| formula | space group | system | measured | functional | calculated bandgap energy [eV] |
|---|---|---|---|---|---|
| Cu2HgGeTe2S2 | C2, No. 5 | - | - | HSE06 | 0.6 |
| HgGa4As4Se | R3m, No. 160 | - | - | G0W0 with spin-orbit coupling | 0.8 |
| Ba2Al | C2/m, No. 12 | - | - | r2SCAN+rVV10 | 0.0 |
| mullite-type BiMn2O5 | - | - | band gap = 1.2 eV (approximate value) | r2SCAN | 1.6 |
| Ca2GeO4 | Pnma | - | - | r2SCAN0 | 6.6 |
| La3Hg13 | Amm2, No. 38 | - | - | PBEsol | 0.0 |
| Ag2HgSnTeSe3 | P1 | - | - | HSE06 | 0.4 |
| Mg6TiO8 | Fm-3m | - | - | DD-r2SCANH | 7.1 |
| Cd3ZnS4 | I-42m | - | - | r2SCAN | 1.7 |
| chalcopyrite CuBSe2 | - | - | - | HSE06 | 2.4 |
| Cd2SnGeP4 | I-4 | - | - | r2SCANh | 1.5 |
| Hf4GaC2N | P6_3/mmc, No. 194 | no spin | - | r2SCAN | 0.0 |
| Ga4TiO8 | C2/m, No. 12 | - | - | HSE06 | 4.3 |
| rock-salt YN | Fm-3m | - | band gap = 1.5 eV | HSE06 | 1.1 |
| Y2BeO4 | Pnma | - | - | DD-RSH-CAM with spin-orbit coupling | 7.4 |
| Ag2ZnO4 | I4_1/amd, No. 141 | - | - | r2SCAN+U | 0.6 |
| SiSe | Pnma, No. 62 | - | - | HSE06 | 0.9 |
| SrZr2O5 | Pnma, No. 62 | - | - | r2SCANh | 5.5 |
| SrV13O18 | P1, No. 1 | - | - | r2SCAN+U | 0.6 |
| Y3GaO6 | Cmc2_1, No. 36 | - | band gap = 5.49 eV (powder, UV-visible absorption) | HSE06 | 5.5 |
| In3AlSb4 | P-43m | - | - | HSE06 | 0.8 |
| Cu3TaTe2S2 | Cmm2, No. 35 | - | - | HSE06 | 1.9 |
| SnC2O4 | C2/c, No. 15 | - | - | HSE06 | 3.8 |
| MgZn7O8 | P3m1, No. 156 | - | - | HSE06 | 2.8 |
| AgCuAl2Te4 | I-4, No. 82 | - | - | DD-RSH-CAM with spin-orbit coupling | 2.3 |
| NaNi4H8 | I-4m2 | - | - | r2SCAN | 0.0 |
| InSbSe4 | P2/m, No. 10 | - | - | HSE06 | 0.0 |
| Yb2ZnSe4 | Fd-3m | - | - | r2SCAN | 0.0 |
| WO2F | I4/mcm, No. 140 | - | - | PBE0 | 0.8 |
| Ba3Ga3N5 | C2/c, No. 15 | - | - | HSE06 | 2.5 |
| InSbSe | Pnma, No. 62 | - | - | HSE06 | 1.5 |
| K2Bi8Se13 | C2/m, No. 12 | - | K2Bi8Se13 (β, P21/m): optical gap = 0.54 eV (approximate value, optical) | HSE06 | 1.3 |